Simulation summary

| Compound | Space group | Case | Method | Remark | Result | observed |
|---|---|---|---|---|---|---|
| InGaSe2 | P-3m1 | - | PBE+D3(BJ) | - | lattice constant a 3.893 Å; length of lattice vector c 16.41 Å; ρ 5.279 g/cm³; average nearest-neighbor distance ⟨dNN⟩ 2.572 Å | - |
| Cu3TaSe4 | No. 215 | - | PET-OMat-S (machine-learned potential) | - | average volume per atom 23.3 Å^3/atom | - |
| InGe2SbS5 | - | sheet | r²SCAN | - | calculated direct gap Eg,dir 0.966 eV | - |
| C | - | sheet | HSE06 | doubtful | WF 4.26 eV | - |
| BiSBr | - | sheet | GGA-PBEsol | - | electron affinity χ 5.06 eV | - |
| As2STe2 | - | sheet | r²SCAN | doubtful | electron affinity χ 5.29 eV | - |
| Sn2ZrTiO6 | P4/mmm | at 8 GPa | WC | - | calculated direct gap Eg,dir 1.074 eV | - |
| WAsO4 | No. 88 | - | GGA-PBE | doubtful: it includes the strain energy of another functional's geometry | formation energy from the elements -1.37 eV atom⁻¹ | - |
| PrRh3C2 | P6/mmm | - | PET-OMat-S (machine-learned potential) | - | B0 212 GPa | - |
| GdNi2In7 | No. 139 | - | PBE+U | - | magnetic moment 0.00 Bohr magnetons per atom | - |
| As4NI | No. 156 | - | rev-vdW-DF2 | - | ρ 5.704 g/cm³; average nearest-neighbor distance ⟨dNN⟩ 2.506 Å; lattice constant a 3.519 Å; length of lattice vector c 23.93 Å; average distance from the As site to its first coordination shell 2.512 Å | - |
| FeNbSe4 | No. 10 | lattice fixed to that of FeNbS4 | rev-vdW-DF2 | - | magnetic moment 0.06 Bohr magnetons per atom | - |
| LiMn2O4 | No. 227 | - | RPBE | - | calculated bandgap 0.00 eV | band gap 1.2 eV |
| Ba4CaZr5O15 | Cmmm | -1% uniaxial strain along [001] | GGA-PBE | - | calculated bandgap 3.15 eV | - |
| trigonal Mg3Sb2 | - | lattice fixed to that of Mg3Bi2 | GGA-PBEsol | - | elastic tensor component C44 9.73 GPa; Poisson's ratio (Voigt–Reuss–Hill average) 0.339; polycrystalline longitudinal sound velocity 3.596 km/s; aggregate shear-wave velocity VS 1.775 km/s; Debye temperature from elastic constants 196.5 K | unstrained Mg3Sb2 (P-3m1): longitudinal speed of sound 3.79 km/s, transverse speed of sound 1.98 km/s, Debye temperature 241 K (single crystal, calorimetric, T^3 term of low-temperature heat capacity) |
| HfPbO4 | No. 65 | - | LDA | - | calculated direct gap Eg,dir 1.169 eV | - |